Computed values

Formula & Symmetry & Case & Functional & Result & measured \\
\hline
NbSnPtS6 & P3m1 & - & r2SCAN+D3(BJ) & crystallographic density Dx 5.407 g/cm^3; average nearest-neighbor distance 2.474 Å; lattice parameter a 3.529 Å; cell parameter along the c axis 17.06 Å; average Nb-site bond length (6 nearest neighbors) 2.505 Å & - \\
Cu & Fm-3m & +2% uniaxial strain along [001] & GGA-PBEsol & volume 11 Å^3/atom & unstrained Cu (Fm-3m): volume = 11.58 Å³/atom (diffraction) \\